Computed values

NaCl-type rubidium bromide was studied in an optimally tuned hybrid with spin-orbit coupling, where its calculated bandgap equals 7.69 eV. As measured, it has a band gap of 7.2 eV.
Within hybrid DFT (HSE06), orthorhombic As2O3 (arsenic trioxide) [No. 43] is found to have a calculated bandgap of 4.72 eV. In experiments on As2O3 (monoclinic, P21/c), the band gap is 4.0 eV.
alpha-lithium nitride was studied in hybrid DFT (HSE06), where its calculated bandgap equals 2.04 eV. As measured, it has a band gap of 2.2 eV (300 K).
Within hybrid DFT (HSE06), BaGa2H2 [P-3m1] is found to have a calculated bandgap of 0.00 eV.
rhombohedral AlP3O9 (aluminum metaphosphate) [No. 155] (start: r²SCAN) was studied in GW (G0W0 from r²SCAN), where its calculated bandgap equals 10.10 eV.
Within DFT (r2SCAN), rhombohedral InP3 (indium triphosphide) [No. 166] is found to have a calculated bandgap of 0.00 eV.
CsCu3Se2 [P-3m1] was studied in DD-r²SCANH with spin-orbit coupling, where its calculated bandgap equals 2.84 eV.
Ba6Dy3GaO12 [P2/c] was studied in hybrid DFT (HSE06) (remark: 4f levels left out), where its calculated bandgap equals 4.74 eV.
Within hybrid DFT (HSE06), TmLuS3 [R3] (remark: 4f levels left out) is found to have a calculated bandgap of 3.09 eV.
monoclinic Y2Th2GeTe5 [No. 10] was studied in r²SCAN+rVV10, where its calculated bandgap equals 0.44 eV.
Within r²SCAN+U, rhombohedral Cs2NaVF6 [No. 166] is found to have a calculated bandgap of 1.81 eV.
Within hybrid DFT (HSE06), Cs3Sn3Bi [R3c] is found to have a calculated bandgap of 1.60 eV.
Within hybrid DFT (HSE06), TlAl3Te5 [Cmc21] is found to have a calculated bandgap of 1.36 eV.
orthorhombic PdO2 (palladium dioxide) [No. 58] was studied in DFT (r2SCAN), where its calculated bandgap equals 0.43 eV.
Within DFT (r2SCAN), cubic TaTc3 [No. 221] (no spin) is found to have a calculated bandgap of 0.00 eV.
rhombohedral KAu3S2 [No. 166] was studied in HSEsol, where its calculated bandgap equals 2.19 eV.
rhombohedral ordered Cs0.5Na0.5LuO2 [No. 166] was studied in hybrid DFT (HSE06), where its calculated bandgap equals 4.04 eV.
Within DFT (r2SCAN), Pa2O5 [Cmmm] is found to have a calculated bandgap of 2.93 eV.
Within r²SCAN+rVV10, tetragonal Ba2BeBiN [No. 84] is found to have a calculated bandgap of 0.16 eV.
orthorhombic BaMgTe2 [No. 62] was studied in DFT (PBE), where its calculated bandgap equals 1.74 eV.
Within hybrid DFT (HSE06), rhombohedral Ag2PdBr6 [No. 148] is found to have a calculated bandgap of 1.29 eV.
Within r²SCAN+rVV10, monoclinic LiSbS2 [No. 9] is found to have a calculated bandgap of 0.29 eV.
Within r²SCAN+rVV10, orthorhombic NiO2 (nickel dioxide) [No. 64] is found to have a calculated bandgap of 1.31 eV.
Within hybrid DFT (HSE06), tetragonal BiTaO4 (bismuth tantalate) [No. 88] is found to have a calculated bandgap of 4.62 eV. Experiment gives BiTaO4 (phase not stated) a band gap of 2.7 eV.
Within hybrid DFT (HSE06), rhombohedral LiMgAlF6 [No. 146] is found to have a calculated bandgap of 10.28 eV.
Within DFT (r2SCAN), hexagonal CaPtPb [No. 189] is found to have a calculated bandgap of 0.00 eV.
Within an optimally tuned hybrid with spin-orbit coupling, defect chalcopyrite CdAl2S4 [I-4] is found to have a calculated bandgap of 4.85 eV. In the lab, it shows a band gap of 4.2 eV (tetragonal, approximate).
SrNbF7 [P21/m] was studied in DFT (r2SCAN), where its calculated bandgap equals 5.35 eV.
trigonal SrBPO5 (strontium borophosphate) [No. 152] was studied in GW (G0W0 from r²SCAN), where its calculated bandgap equals 8.97 eV.
Within hybrid DFT (HSE06), orthorhombic PbBiO2I (lead bismuth oxyiodide) [No. 63] is found to have a calculated bandgap of 2.89 eV. Measurements on PbBiO2I (alloy, I4/mmm) find a band gap of 2.34 eV (optical absorption).
Within DFT (r2SCAN), triclinic Sr2FeOsO6 [No. 2] is found to have a calculated bandgap of 0.92 eV.
Within hybrid DFT (HSE06), rhombohedral Li4ZnN2 [No. 166] is found to have a calculated bandgap of 2.12 eV.